Calculated properties

* ZrS2, 2D slab, with +1% equibiaxial strain applied in the sheet plane: GGA-PBE length of lattice vector a 3.716 angstrom, vertical distance between the top and bottom atoms 2.866 angstrom
* InIrLi2 (space group F-43m, no. 216), neutral antisite indium on the lithium sublattice (next to 4 Ir and 4 Li), cell size N_atoms = 32: GGA-PBEsol electronic DOS in a window of about ±0.4 eV centered on the Fermi energy 0.335 states/eV per atom
* SnMo3Te8 (space group Pm, no. 6), 2D slab, thickness 1 layer: LDA electronic DOS in a window of about ±0.2 eV centered on the Fermi energy 0.446 states/eV per atom
* cubic Y2O3 (space group Ia-3, no. 206), titanium incorporated on the yttrium sublattice (site 2 of 2), sublattice concentration 1/16: GGA-PBE length of lattice vector a 10.57 angstrom, average bond length at the dopant site (6 nearest neighbors) 2.144 angstrom, per-atom volume change ΔV/V0 -1.740 %
* Hf2SSeTe2 (space group Cm, no. 8), iodine incorporated on the sulfur sublattice (site 2 of 2), sublattice concentration 1/4: SevenNet-0 (machine-learned potential) (remark: doubtful: it includes the strain energy of another functional's geometry) energy of substitution 0.75 eV
* willemite-II Si3N4 (space group I-43d, no. 220), neutral vacancy on the silicon sublattice, cell size N_atoms = 28: PBE+D4 net spin magnetization integrated over the cell 4 Bohr magnetons, maximum site-projected spin moment 0.444 Bohr magnetons
* fcc Cu: PW91 electronic DOS in a window of about ±0.4 eV centered on the Fermi energy 0.321 states/eV per atom, Voigt–Reuss–Hill shear modulus 53.83 GPa, E_Hill 144.4 GPa, C11 187.4 GPa, C12 134.5 GPa, C44 86.32 GPa [measured: shear modulus 46 GPa (298 K, annealed), Young's modulus 125 GPa (fcc), C11 168.3 GPa (fcc), C12 121 GPa (single crystal, 300 K), C44 75 GPa (single crystal, 300 K)]
* Cd4CsP3 (11-20) (space group R-3m, no. 166), film thickness 10.9 Å: r²SCAN theoretical smallest valence-to-conduction band gap at the same k-point 0.502 eV
* Ge2STe (space group Cm), (010) surface, 4.0 Å film: HSE06@PBE electron affinity (EA) 3.71 eV
* Zr3HfSe8 (space group P-3m1, no. 164), 2D slab, 2L: rev-vdW-DF2 ionization potential (IP) 5.71 eV
* Zn3MgO4 (space group P3m1, no. 156), indium incorporated on the zinc sublattice (site 2 of 3), sublattice concentration 1/12: GGA-PBEsol energy of substitution 0.82 eV
* Al2InN3 (space group P3m1, no. 156), cadmium incorporated on the aluminum sublattice (site 3 of 4), sublattice concentration 1/12: GGA-PBE length of lattice vector a 3.294 angstrom, unit-cell parameter c 16.04 angstrom, average bond length at the dopant site (4 nearest neighbors) 2.264 angstrom, per-atom volume change ΔV/V0 1.759 %
* SnHfS4 (space group P-3m1, no. 164), bismuth incorporated on the tin sublattice, sublattice concentration 1/4: GGA-PBE (remark: doubtful: it includes the strain energy of another functional's geometry) energy of substitution 1.20 eV
* L11 CuNi: PET-OMat-S (machine-learned potential) volume 11.2 A^3/atom
* Ge (space group I4_1/amd, no. 141), neutral lattice vacancy, biaxially strained by +1% in the (001) plane, supercell of 32 atoms, pure-element chemical potentials: GGA-PBE (remark: doubtful: it includes the strain energy of another functional's geometry) formation enthalpy 2.10 eV [measured: Ge (diamond cubic, Fd-3m): vacancy formation energy 2 eV (approximate, charged vacancies, quenching)]
* Hg6CdSe2Te5 (space group R3m, no. 160): GGA-PBE formation energy -0.21 eV atom⁻¹
* 1T-HfSe2 (space group P-3m1), sheet, 1 layer: LDA ionization potential (IP) 5.70 eV
* Ti3WC2 (space group Ima2), neutral Ti vacancy (site 2 of 2), 24-atom cell, from the pure elements: r²SCAN formation enthalpy 4.04 eV
* CdMgS2 (11-20) (space group P3m1, no. 156), film thickness 8.2 Å: HSE theoretical smallest valence-to-conduction band gap at the same k-point 3.502 eV
* Ti4Hf2C3N3 (space group P1, no. 1): r²SCAN length of lattice vector a 3.113 angstrom, b-axis length 5.393 angstrom, unit-cell parameter c 8.179 angstrom
* polar orthorhombic ZrO2 (1 0 0), film thickness 10.6 Å: MACE-MPA-0 (machine-learned potential) (remark: doubtful: the cells may differ in a second way, such as a distortion that only some of them made, so their differences needn't come from the stated change) specific surface energy 1.03 J/m2 [measured: ZrO2 (monoclinic, P21/c): mean surface energy 1.9 J/m² (surface enthalpy, derived from experimental data)]
* TaSiC2 (space group R3m), (11-20) surface, 9.6 Å film: GGA-PBE WF 3.77 eV
* AlB2-type TaB2 (11-20), film thickness 7.7 Å: GGA-PBEsol average distance from each atom to its closest neighbor 1.976 angstrom, distance between the top and bottom atomic planes of the slab 6.196 angstrom, shortest interatomic distance 1.745 angstrom
* ZnCdMg2S4 (space group Pm, no. 6), phosphorus incorporated on the sulfur sublattice (next to 3 Mg and 1 Zn), sublattice concentration 1/16: PW91 maximum site-projected spin moment 0.582 Bohr magnetons
* beta-GaS (space group P63/mmc), sheet, 3 layers: PET-OMAD-S+D3(BJ) (machine-learned potential) cleaving energy 0.46 J/m2
* rutile (TiO2), (0 0 1) surface plane, film thickness 7.4 Å: GGA-PBE ionization potential (IP) 5.68 eV [measured: ionisation energy 7.57 eV (single crystal, (001) face, UPS work function plus XPS valence-band edge)]
* Ni2Co2Fe (space group C2/m, no. 12): GGA-PBE electronic DOS in a window of about ±0.2 eV centered on the Fermi energy 1.013 states/eV per atom, near-EF spin polarization -70.03 %, maximum site-projected spin moment 2.605 Bohr magnetons
* WSiC2 (space group R3m, no. 160): PET-OMat-S (machine-learned potential) (remark: without LO-TO splitting) ω_max(Γ) 759 cm-1
* ZnMgO2 (0 1 0) (space group Cmmm, no. 65), film thickness 7.7 Å: LDA WF 5.26 eV
* CeLaB4C4 (space group P4/m, no. 83): LAK (remark: doubtful: it includes the strain energy of another functional's geometry) CeB2C2–LaB2C2 mixing energy (P4/mbm endmembers as reference) 32.57 meV/atom
* wurtzite CdTe (space group P63mc), (10-10) surface, 4.0 Å film: r²SCAN theoretical VBM–CBM gap 2.14 eV [measured: CdTe (P63mc): band gap 1.47 eV (film, UV-Vis absorption)]
* SnMg2Br6 (space group C2/m, no. 12): PET-MAD-S 1.6+D3(BJ) (machine-learned potential) formation energy -1.58 eV atom⁻¹